DFT results

HfOsAs (P$\bar{6}$2m, #189); r²SCAN; net magnetization 0.00 μB per atom
SnPSeS$_2$ (Pc, #7); r²SCAN, static, by perturbation theory; powder-averaged static SHG coefficient 32.21 pm/V; largest static nonlinear optical coefficient d for parallel polarisations 54.71 pm/V
Y2NiPo6 (Amm2); r²SCAN+rVV10; net magnetization 0.00 μB per atom
Nb$_5$B$_8$Cl$_2$ (R$\bar{3}$m, #166); r²SCAN; density 6.05 g cm⁻³; energy relative to competing phases 50 meV per atom; atomisation energy per atom 6.49 eV/atom; total DOS at the Fermi energy 0.32 per eV per atom
Sc3InO (Pm-3m); r²SCAN; 300 K resistivity of 8-nm-wide square nanowires calculated with the r²SCAN functional 50.5 μΩ cm
K$_2$SrCl$_4$ (I$\bar{4}$2d, #122); PBE0; electronic band gap at the PBE0 level 7.41 eV
PbSc3N (Pm-3m, no. 221); linear response in PBEsol; EPC constant λ 0.43
LiYCu$_2$Al$_2$ (Cmmm, #65); r²SCAN; ρ(300 K) 18.6 μΩ cm
Cs$_4$ZrTe$_3$Se (Pnma, #62); r²SCAN+rVV10; net magnetization 0.00 μB per atom
ScRh$_3$Ir$_2$ (P$\bar{3}$m1, #164); r²SCAN; α$_{sol}$ (flat surface) 26 %; plasmonic quality factor −ε$_1$/ε$_2$ at 633 nm 0.70; spectral reflectance at 633 nm 74 %; daylight transmittance at a film thickness of 10 nm 14 %; absolute reflectance anisotropy between polarizations at 633 nm 5 points; average interband ε$_2$ from 800 to 2500 nm 83.1
AgScS2 (Fd-3m); r²SCAN, harmonic; softest optical mode frequency at the Γ point (r2SCAN, negative for an unstable mode) 21 1/cm; highest optical phonon frequency at the Gamma point calculated with r2SCAN without LO/TO splitting 307 1/cm; ω$_{min}$ at cell-doubling q-points (r2SCAN, negative if imaginary) 24 1/cm; softest unstable phonon frequency calculated with the r2SCAN functional (negative, or 0 if there is none) 0 1/cm; r²SCAN maximum phonon frequency ω$_{max}$ 351 1/cm; avg. phonon freq. (DFT, r2SCAN) 167 1/cm
BiSeI (Pnma, #62); r²SCAN+rVV10; volume per atom 34.0 Å³ per atom; vs experiment: volume 32.34 Å³/atom (293 K, diffraction)
NaCaCu$_2$As$_2$ (P$\bar{3}$m1, #164); r²SCAN; density 4.66 g cm⁻³; energy relative to competing phases 8 meV per atom; atomisation energy per atom 3.43 eV/atom; total DOS at the Fermi energy 0.20 per eV per atom
rock-salt SrO; r²SCAN; largest principal effective mass of holes 1.406 m₀; energy separation to the next band at the valence band maximum 0.00 eV
cotunnite-type PbBr2 (Pnma); r²SCAN, of the electrons alone, at long wavelengths; refractive index anisotropy (Δn) 0.105; optical refractive index 2.358; vs experiment: refractive index 2.53 (white light)
CaCdZn$_4$ (P$\bar{6}$m2, #187); r²SCAN; density 6.22 g cm⁻³; energy relative to competing phases 49 meV per atom; atomisation energy per atom 1.72 eV/atom; total DOS at the Fermi energy 0.31 per eV per atom
Ba$_8$Ti$_3$SiS$_{16}$ (Pm, #6); HSE; theoretical band gap 3.11 eV
schiavinatoite (NbBO$_4$); GGA-PBEsol; thermal pressure coefficient at room temperature (PBEsol) 2.53 MPa/K
zinc-blende BP (F-43m); r²SCAN; m*$_{DOS}$,e 1.357 m₀; electron effective mass in the lightest direction 0.32 m₀; maximum directional electron effective mass 0.32 m₀; splitting between the lowest and next conduction bands at the conduction band minimum 1.04 eV; hole density-of-states effective mass 1.201 m₀; effective hole mass m$_h$* along the direction of smallest mass 0.35 m₀; vs experiment: electron mass 0.67 m_e (zincblende, 300 K)
Ag$_2$HgI$_4$ (P2$_1$, #4); r²SCAN; volume per atom 38.1 Å³ per atom; vs experiment: Ag2HgI4 (I-4): volume 36.01 Å³/atom (diffraction)
PbSn (P4/mmm, #123); r²SCAN+rVV10; net magnetization 0.00 μB per atom
pseudowollastonite-type BaGeO$_3$; r²SCAN; m*$_{DOS}$,e 0.46 m₀; electron effective mass in the lightest direction 0.46 m₀; maximum directional electron effective mass 0.49 m₀; splitting between the lowest and next conduction bands at the conduction band minimum 1.40 eV; hole density-of-states effective mass 13.33 m₀; effective hole mass m$_h$* along the direction of smallest mass 10.51 m₀
YCoC$_2$ (Amm2, #38); GGA-PBEsol; ρ(300 K) 47.0 μΩ cm
Te$_3$O$_7$ (P$\bar{1}$, #2); r²SCAN+rVV10; density 5.49 g cm⁻³; energy relative to competing phases 143 meV per atom; atomisation energy per atom 3.69 eV/atom